NiTeO3 (Pnma) was studied in r²SCAN, where its shear modulus G equals 67 GPa and its elastic modulus equals 169 GPa.
Lu3Zn2P3S2 (R-3m) was studied in r2SCAN+rVV10, where its shear modulus G equals 50 GPa and its elastic modulus equals 126 GPa.
La3Ga (Pm-3m) was studied in r²SCAN, where its shear modulus G equals 17 GPa and its elastic modulus equals 44 GPa.
Within r²SCAN, Li7PH4 (I4/mmm) is found to have a shear modulus G of 35 GPa and an elastic modulus of 78 GPa.
BaRh2Sb2 (I4/mmm) (no spin) was studied in r²SCAN, where its shear modulus G equals 25 GPa and its elastic modulus equals 67 GPa.
Within GGA-PBE, TmPt3B (P4mm) is found to have a shear modulus G of 53.6 GPa and an elastic modulus of 147 GPa.
Within r²SCAN, BaPb2IF5 (P4/nmm) is found to have a shear modulus G of 16 GPa and an elastic modulus of 43 GPa.
jadeite (NaAlSi2O6) (C2/c) was studied in r²SCAN, where its shear modulus G equals 88.4 GPa and its elastic modulus equals 219 GPa. Experiment gives it a shear modulus of 85 GPa (jadeite, single crystal, 298 K, isotropic average).
Within r²SCAN, VCoP (Pnma) (no spin) is found to have a shear modulus G of 132 GPa and an elastic modulus of 337 GPa.
Within r²SCAN, hexagonal NbB2 is found to have a shear modulus G of 210 GPa and an elastic modulus of 510 GPa. In experiments on NbB2 (P6/mmm), the Young's modulus is 650 GPa (hexagonal).
Within GGA-PBE, MoRe (Pm-3m) is found to have a shear modulus G of 125 GPa and an elastic modulus of 330 GPa.
Within r2SCAN+U, Co5Al3O12 (C2/m) is found to have a shear modulus G of 105 GPa and an elastic modulus of 273 GPa.
Within r²SCAN, NiIr2 (P4/mmm) is found to have a shear modulus G of 174 GPa and an elastic modulus of 442 GPa.
L12-ordered CoPt3 was studied in r²SCAN, where its shear modulus G equals 96 GPa and its elastic modulus equals 255 GPa.
Within GGA-PBE, perovskite-type EuRh3B is found to have a shear modulus G of 69 GPa and an elastic modulus of 182 GPa.
Within r²SCAN, MnAuSn (F-43m) is found to have a shear modulus G of 28 GPa and an elastic modulus of 76 GPa.
NiBe4B (R3m) was studied in r²SCAN, where its shear modulus G equals 177 GPa and its elastic modulus equals 399 GPa.
Within r²SCAN, Cu3Ru4O12 (Im-3) (no spin) is found to have a shear modulus G of 105 GPa and an elastic modulus of 276 GPa.
Within r²SCAN, HfPd6Tl (P-6m2) is found to have a shear modulus G of 52 GPa and an elastic modulus of 142 GPa.
Mn2AlB2 MAB phase (no spin) was studied in r²SCAN, where its shear modulus G equals 194 GPa and its elastic modulus equals 466 GPa. Experiment gives Mn2AlB2 (Cmmm) a shear modulus of 102 GPa (with 9 to 12 vol% of impurity phases, at 300 K, by resonant ultrasound spectroscopy, on a polycrystal) and a Young's modulus of 243 GPa (with 9 to 12 vol% of impurity phases, at 300 K, by resonant ultrasound spectroscopy, on a polycrystal).
Within r2SCAN+rVV10, Hg6B8O15 (P2/c) is found to have a shear modulus G of 19 GPa and an elastic modulus of 49 GPa.
Within r²SCAN, LaCu2AuSi (I4mm) is found to have a shear modulus G of 22 GPa and an elastic modulus of 63 GPa.
Within r²SCAN, CdPdF6 (R-3) is found to have a shear modulus G of 18 GPa and an elastic modulus of 45 GPa.
Within r²SCAN, SrBC2Cl (P1) is found to have a shear modulus G of 41 GPa and an elastic modulus of 97 GPa.